Mn3Ni0.5Cu0.5N [Pm-3m], random alloy; DFT (r2SCAN); cell volume per atom 12 Å^3/atom
strontium cobalt iridium silicide (Sr2CoIrSi2) [P-4m2, tetragonal]; r2SCAN+rVV10; cell volume per atom 23 Å^3/atom
(Al0.9375Y0.0625)2O3 [R-3c, rhombohedral], random substitutional alloy; DFT (r2SCAN); cell volume per atom 9 Å^3/atom
InPaI6 [C2/m]; r2SCAN+rVV10; cell volume per atom 45 Å^3/atom
Ta2VTe6 [C2/m]; r2SCAN+rVV10; cell volume per atom 28 Å^3/atom
ZrSnF6 [P2/c]; r2SCAN+rVV10; cell volume per atom 13 Å^3/atom [experimental value: volume = 13.83 Å³/atom (295 K, diffraction)]
Gd2Si0.875Ge0.125O5 [P21/c], random alloy; DFT (r2SCAN); cell volume per atom 13 Å^3/atom
AlFe2O4 spinel; DFT (r2SCAN); cell volume per atom 10 Å^3/atom